DFT results

[HSE] NiTa7 (P4/mmm): computed Eg = 0.00 eV
[GGA-PBEsol] Au, +1.5% biaxial strain parallel to (111): electronic density of states near the Fermi level (within about 0.2 eV) = 0.286 states/eV per atom, mean Fermi speed = 13.35 10⁵ m/s, ħω_p (directional average) = 8.867 eV, ωp (basal plane) = 8.843 eV, c-axis Drude plasma frequency = 8.916 eV, ⟨ρλ⟩ (orientational average) = 8.456 10⁻¹⁶ Ω m²; vs measured: unstrained Au (Fm-3m): plasma energy = 8.83 eV (optical constants), plasma energy = 8.7 eV, plasma energy = 9.03 eV (Drude fit by eye to infrared optical constants)
[GGA-PBEsol] ScIr2Ga (Fm-3m), -1% biaxial strain parallel to (110) (remark: without LO-TO splitting): highest-frequency Γ mode without LO–TO splitting = 299 cm⁻¹
[HSE] Fe3Si (Fm-3m), -2.4% uniaxial strain along [001]: computed Eg = 0.00 eV; vs measured: unstrained Fe3Si (Fm-3m): band gap = 0 eV (metallic, no gap)
[MACE-MPA-0 (machine-learned potential)] Ba3IrO6 (C2/m) (remark: not the ground state): lowest zone-centre optic mode frequency (negative when imaginary) = 65.91 cm⁻¹
[MACE-MPA-0 (machine-learned potential)] NiRu3 (C2/m): G_VRH = 150.3 GPa, Young's modulus E in the Hill approximation = 380.9 GPa, Poisson's ratio (Hill) = 0.268, longitudinal wave velocity of the polycrystalline aggregate = 6.475 km/s, shear sound speed (polycrystalline) = 3.648 km/s, Debye temperature from elastic constants = 509.9 K
[SevenNet-l3i5 (machine-learned potential)] Ba3MoO6 (C2/m), +0.75% biaxial strain parallel to (001): V/N = 17.8 Å^3/atom
[SCAN] NbWIr2 (Pmmm) (remark: doubtful: it includes the strain energy of another functional's geometry): formation energy per atom = -0.51 eV per atom
[HSE] Cd2Hg2ZnS5 (R3m), +0.75% biaxial strain parallel to (0001): V/N = 24.8 Å^3/atom
[r²SCAN] Cd3HgSTe3 (P3m1), -1.5% [11-20] uniaxial strain, lateral dimensions fixed: mean distance to the closest neighbouring atom = 2.715 angstrom, shortest bond length from Hg to its first coordination sphere = 2.801 angstrom, maximum first-shell Hg–neighbour separation r_max = 2.817 angstrom
[r²SCAN+D3(BJ)] Tl3GaO4Cl4 (Fmm2): V/N = 19.8 Å^3/atom
[vdW-DF3-opt2] Ca2Na2SeTeF2 (P4mm): effective mass of electrons = 0.31 m_0
[HSE] MnAu5 (Cmmm): lowest zone-centre optic mode frequency (negative when imaginary) = 62.64 cm⁻¹
[GGA-PBEsol] YTiAl4 (F-43m): formation energy per atom = -0.40 eV per atom
[HSE] NiCu2Al (F-43m): electronic density of states near the Fermi level (within about 0.2 eV) = 0.299 states/eV per atom, mean Fermi speed = 10.98 10⁵ m/s, G_VRH = 41.21 GPa, Young's modulus E in the Hill approximation = 113.2 GPa, stiffness matrix element C11 = 158.2 GPa, stiffness matrix element C12 = 145.7 GPa
[GGA-PBEsol] Cr2Mn3Al (P4/mmm): lowest zone-centre optic mode frequency (negative when imaginary) = 96.03 cm⁻¹